Computed values

r2SCAN run on Sr3Au2Zn3 in Cmcm, (021) surface finished: surface energy γ = 0.6 J/m2
r2SCAN run on Mg3Rh2Al in Fd-3m, neutral Mg vacancy defect finished: total magnetic moment change ΔM upon vacancy formation = 0.00 μ_B
r2SCAN run on BaCaGdNbO6 in P222, (110) surface finished: surface energy γ = 1.1 J/m2
r2SCAN run on TmAuAl2 in Cmcm, (130) surface finished: surface energy γ = 1.4 J/m2
HSE06 run on LaOS in Cmce finished: computed band-gap energy = 2.5 eV; vs observed: optical gap = 2.56 eV (the onset of absorption within the sulphur pairs, at an unstated temperature, by diffuse reflectance, on a powder)
r2SCAN run on Zn8CrTi7N16 in P1 (remark: the magnetic order is undecided) finished: largest local moment = 1.54 μ_B, magnetic polarization J = 0.06 T, energy of the lowest non-ferromagnetic order relative to the ferromagnetic state = 0.0 meV per magnetic atom
HSE06 run on Sc2GeTe4 in R-3m finished: computed band-gap energy = 1.1 eV
r²SCAN+U run on Mn2GaTaO6 in R3 finished: modulus of rigidity = 81 GPa, Young's modulus = 213 GPa
r²SCAN+U run on Fe8O9 in P-1 finished: mass density = 5.47 g/cc, energy relative to competing phases = 46 meV atom⁻¹
r²SCAN+rVV10 run on yttrium zirconate (Y2Zr2O7) in Fd-3m, (110) surface finished: surface energy γ = 1.5 J/m2
r2SCAN run on NaCuTe in P63/mmc, (0001) surface finished: surface energy γ = 0.4 J/m2
an optimally tuned hybrid (PBE-based) run on GeAs4Te7 in P-3m1 finished: tuned short-range exact-exchange mixing parameter = 19.3 %, WF spread Ω for the orbital used to tune the hybrid = 7.21 Å²
r2SCAN run on ErZnGe in P63/mmc finished: E_form = -0.7 eV atom⁻¹
r²SCAN (on a learned potential's structures, which DFT didn't relax again where its forces were small, with any size correction from that potential's own relaxations) run on scheelite-type thorium orthogermanate finished: copper interstitial migration energy along the most favorable pathway = 0.537 eV
rev-vdW-DF2 run on terbium tritelluride (TbTe3) in Cmcm finished: mean atomic volume = 30 Å^3/atom
PBEsol run on SrNi4Sn2 in I4/mcm, (100) surface, nonmagnetic calculation finished: work function Φ = 2.9 eV
r2SCAN run on Tl2Ni3S4 in Fmmm finished: E_form = -0.5 eV atom⁻¹
G0W0 with spin-orbit coupling run on Zn3Se2S in Cc finished: computed band-gap energy = 2.9 eV
the study of a defect (r²SCAN+rVV10, against HSE06's band edges) run on In4As3P in Pmm2, Ge on As's site finished: defect formation energy for a midgap Fermi level, minimized over the allowed atomic chemical potentials = 0.70 eV
r2SCAN run on FeNi2 in I41/amd, (114) surface finished: work function Φ = 4.7 eV
r²SCANh run on ordered Zr0.875Ti0.125OSe in R3 finished: computed band-gap energy = 2.4 eV
HSE06 run on CIPS (copper indium thiophosphate) finished: computed band-gap energy = 2.7 eV
r²SCAN+rVV10 run on HgCd2SeS2 in Cmc21 finished: mass density = 5.98 g/cc, energy relative to competing phases = 29 meV atom⁻¹, cohesion energy = 2.61 eV atom⁻¹
r2SCAN run on Hf4N in Cmce finished: mean atomic volume = 19 Å^3/atom
HSE06 run on Ca7SnGe16O40 in C2 finished: computed band gap with SOC = 3.23 eV, mass density = 4.96 g/cc, energy relative to competing phases = 22 meV atom⁻¹
r2SCAN run on Mn6FeCo5 in Immm finished: bulk modulus K = 171 GPa
r2SCAN run on Sm2CuIn3 in P3m1 (remark: 4f moments left out) finished: total magnetic moment per atom = 0.0 μB/atom
r2SCAN run on TiNbRe2 in Fm-3m, (221) surface finished: surface energy γ = 3.4 J/m2
r2SCAN run on Ti6O in P-31m finished: mean atomic volume = 15 Å^3/atom; vs observed: volume = 15.43 Å³/atom (diffraction)
r²SCAN+rVV10 run on CdAlCl4 in P-1 finished: mean atomic volume = 27 Å^3/atom
r²SCAN+U (on a learned potential's structures, which DFT didn't relax again where its forces were small, with any size correction from that potential's own relaxations) run on Mn2O3 in Pbca (remark: here with no correction for the supercell's size) finished: 3D migration barrier of interstitial H = 0.443 eV
r²SCANh run on ordered Mg0.75Cd0.25Ga2SnN4 in I-4m2 finished: total magnetic moment per atom = 0.0 μB/atom